Simulation summary

FePt in P-6m2
functional: DFT (PBEsol)
atomic volume: 13 Å³ per atom
measured: FePt (P4/mmm): volume = 13.70 Å³/atom (diffraction)

MgGePAs in R3m
functional: PET-OMAD-S (machine-learned potential)
atomic volume: 24 Å³ per atom

ordered Sn0.5Ge0.5 in P63mc, [11-20] axis strained uniaxially by +1.6%
functional: PET-OMat-S (machine-learned potential)
atomic volume: 30 Å³ per atom

Pb3Ti2SnO9 in Pm
functional: DFT (PBEsol)
atomic volume: 13 Å³ per atom

BaPbSn2O6 in P4/mmm
functional: DFT (PBEsol)
atomic volume: 14 Å³ per atom

zirconium monosilicide (ZrSi) in Cmmm
functional: optB88-vdW
atomic volume: 19 Å³ per atom
measured: ZrSi (Cmcm): volume = 17.49 Å³/atom (diffraction)

ordered In0.5Al0.5Sb in R3m
functional: DFT (PBEsol)
atomic volume: 32 Å³ per atom

lead hafnium oxide (PbHfO3) in P4mm
functional: DFT (PBE)
atomic volume: 15 Å³ per atom
measured: PbHfO3 (Pbam): volume = 14.12 Å³/atom (diffraction)